Computed values

Q: What does optB88-vdW give for Sr2PtAl (#160)?
A: The V/N is 33.6 Å3/atom.

Task: estimate the PBEsol result for Mg3NP (Pm-3m).
Answer: V/N 14.3 Å3/atom

Q: What does PBEsol give for MgIn2HfO6 (#146) (-4.5% [11-20] uniaxial strain)?
A: The V/N is 11.9 Å3/atom.

Task: estimate the HSE06 result for Ag2HgGeS4 (#82).
Answer: V/N 23.4 Å3/atom

Q: What does HSE06 give for La6InAgZn4 (#139)?
A: The V/N is 27.9 Å3/atom.

Task: estimate the r2SCAN result for SnSi3 (#44).
Answer: V/N 23.4 Å3/atom

Task: estimate the PBEsol result for In2SnBi2 (C2/m) (+1% biaxial strain in the (100) plane).
Answer: V/N 28.6 Å3/atom

Task: estimate the HSE06 result for PbLaS2F (#129).
Answer: V/N 24.3 Å3/atom

Experimentally, Ag (P63/mmc) has a volume of 17.81 Å³/atom (diffraction).
Q: What does PBEsol give for hcp Ag (P63/mmc)?
A: The V/N is 16.7 Å3/atom.

Q: What does r2SCAN give for KTlTeSe4 (#8) (biaxial ε_∥ = +0.8%, (001) plane)?
A: The V/N is 30.8 Å3/atom.

Q: What does PET-OMat-S (machine-learned potential) give for Nb2Co3Pd (#5)?
A: The V/N is 14.0 Å3/atom.

In the lab, Bi2Ti4O11 (C2/m) shows a volume of 12.24 Å³/atom (diffraction).
Task: estimate the PET-OMAD-S (machine-learned potential) result for Bi2Ti4O11 (#12).
Answer: V/N 12.1 Å3/atom

Task: estimate the PBEsol result for Ti2InC (P63/mmc).
Answer: V/N 14.7 Å3/atom

Task: estimate the PBEsol result for MgCu2In2S5 (#8).
Answer: V/N 21.1 Å3/atom

In the lab, SiC (P63mc) shows a volume of 10.34 Å³/atom (8-layer polytype, diffraction).
Q: What does r2SCAN+D3(BJ)-ATM give for 8H-SiC (#186)?
A: The V/N is 10.3 Å3/atom.

Task: estimate the SOGGA result for LuRuIrGa2 (I-4m2).
Answer: V/N 17.0 Å3/atom

Task: estimate the PBEsol result for GaAlO3 (R32).
Answer: V/N 9.1 Å3/atom

Task: estimate the HSE12 result for Ba2SrAs2 (#164).
Answer: V/N 36.3 Å3/atom

As measured, NbSe2 (P-6m2) at ambient pressure has a volume of 21.56 Å³/atom (diffraction).
Task: estimate the PBEsol result for NbSe2 (#136) (pressurized to 2.5 GPa).
Answer: V/N 22.2 Å3/atom

Task: estimate the PET-MAD-S 1.6 (machine-learned potential) result for NaIrS2 (#164).
Answer: V/N 17.9 Å3/atom

Q: What does r2SCAN give for Mn2As5P3 (#1)?
A: The V/N is 16.7 Å3/atom.

Q: What does rVV10 give for Ge2STe (#31)?
A: The V/N is 26.3 Å3/atom.

Q: What does MS2 give for LaSc3N4 (P-6m2)?
A: The V/N is 15.7 Å3/atom.

Q: What does OFR2 give for Hf6PtAl2 (#189) (pressurized to 2 GPa)?
A: The V/N is 19.4 Å3/atom.